Calculated properties

DFT (r2SCAN) predicts that LaRu3Ga2 (P6/mmm) has a ρ_calc of 9.11 g cm⁻³, a cohesive energy per atom of 5.12 eV atom⁻¹ and a total density of states (TDOS) at EF of 0.70 per eV per atom. r2SCAN+rVV10 predicts that Tl2Ti(BO3)2 (R-3m) has a shear modulus of 31.7 GPa and an elastic modulus of 82.4 GPa. an optimally tuned hybrid with spin-orbit coupling predicts that Cs3Au3Sb2 (R-3m) has a computed VBM–CBM gap of 1.85 eV. r2SCAN+rVV10 predicts that HfSnF8 (C2/c) has a ρ_calc of 5.84 g cm⁻³ and a cohesive energy per atom of 5.06 eV atom⁻¹. DFT (PBE) gives KNaSiF6 (P42/mmc) a ρ_calc of 2.54 g cm⁻³, an energy above the convex hull of competing phases of 25 meV per atom and a cohesive energy per atom of 4.59 eV atom⁻¹. DFT (r2SCAN) gives SrCeN2 (P4/nmm) an atomic volume of 17.3 Å3/atom. When SrCeN2 (R-3m) is measured, the volume is 17.00 Å³/atom (diffraction). DFT (r2SCAN) predicts that CoSe (R3m) has a ρ_calc of 7.20 g cm⁻³, a cohesive energy per atom of 3.80 eV atom⁻¹ and a total density of states (TDOS) at EF of 0.438 per eV per atom. In the lab, CoSe (P63/mmc) shows a density of 7.65 g/cm³ (288 to 298 K) and a cohesive energy of 721 kJ/mol, or 3.74 eV per atom (heats of formation). r2SCAN+U gives CoAl3O6 (R-3) a ρ_calc of 4.60 g cm⁻³ and an energy above the convex hull of competing phases of 24 meV per atom. DFT (PBE) predicts that orthorhombic perovskite YCoO3 has a ΔHf of -2.28 eV atom⁻¹. r2SCAN+U gives Ba4La2Ni3O10 (Fmmm) a magnetic moment of 0.00 μ_B/atom. DFT (r2SCAN) gives CeInGaH (P3m1) an atomic volume of 19.8 Å3/atom. r2SCAN+U gives Rb2NaMnCl6 (I4/m) a magnetic moment of 0.40 μ_B/atom. r2SCAN+rVV10 predicts that K2MnSnTe4 (I-42m) has a ρ_calc of 4.76 g cm⁻³, an energy above the convex hull of competing phases of -9 meV per atom and a cohesive energy per atom of 3.14 eV atom⁻¹. DFT (r2SCAN) gives ZrFe6Sn6 (P6/mmm) an atomic volume of 17.1 Å3/atom. hybrid DFT (HSE06) gives Tl2ZnSiSe4 (I-4) a computed direct band gap of 2.65 eV. r2SCAN+U predicts that Sr2MnFeO6 (Fm-3m) has a magnetic moment of 0.75 μ_B/atom.